Simulation summary

r2SCAN predicts that TaOsSb (F4̄3m) has a formation energy of -0.34 eV/atom.
optPBE-vdW gives MnNi2Al3 (P4/mmm) (remark: doubtful: it includes the strain energy of another functional's geometry) a formation energy of -0.52 eV/atom.
HSE06 gives NaCuF₃ (Pnma) a formation energy of -2.27 eV/atom.
PBEsol+D3(BJ) gives Ba2Si3O8 (P21/c) (remark: doubtful: it includes the strain energy of another functional's geometry) a formation energy of -3.08 eV/atom. As measured, it has a formation enthalpy of -4194 kJ/mol, or -3.344 eV/atom (298 K, calorimetry).
SevenNet-l3i5+D3(BJ) (machine-learned potential) predicts that In3AlAs2Sb2 (R3m) has a formation energy of -0.10 eV/atom.
r²SCAN+rVV10 gives IrF₃ (R3̄c) (remark: doubtful: it includes the strain energy of another functional's geometry) a formation energy of -1.54 eV/atom. In experiments on it, the formation enthalpy is -1013 kJ/mol for Ir2F6, or -1.312 eV/atom (0 K).
HSE06 predicts that Ti₂TaRu₆Al₃ (P3̄m1) (remark: doubtful: it includes the strain energy of another functional's geometry) has a formation energy of -0.99 eV/atom.
PBEsol predicts that VWFe₂ (P4/mmm) has a formation energy of -0.09 eV/atom.
LDA gives CuP₄ (P2₁/c) (remark: doubtful: it includes the strain energy of another functional's geometry) a formation energy of -0.05 eV/atom.
r2SCAN predicts that theta-CuGa₂ (P4/mmm) has a formation energy of -0.08 eV/atom.
r²SCAN+SOC predicts that Pd3TeSe3 (Cm) (remark: doubtful: it includes the strain energy of another functional's geometry) has a formation energy of -0.31 eV/atom.
HSE06 predicts that Li₃Ce₂C₄O₁₂F (P6₃/mmc) (remark: doubtful: it includes the strain energy of another functional's geometry) has a formation energy of -2.33 eV/atom.
RPA@r²SCAN predicts that Na2CO3 (P63/mmc) has a formation energy of -1.88 eV/atom. When Na2CO3 (C2/m) is measured, the formation enthalpy is -1136 kJ/mol (298 K).
HSE06 gives Ag₂CdSnS₂Se₂ (Fmm2) a formation energy of -0.45 eV/atom.
r2SCAN predicts that K₅AuP₂ (R3̄m) (remark: doubtful: it includes the strain energy of another functional's geometry) has a formation energy of -0.49 eV/atom.
PBEsol gives CdHg₄Te₅ (Imm2) a formation energy of -0.19 eV/atom.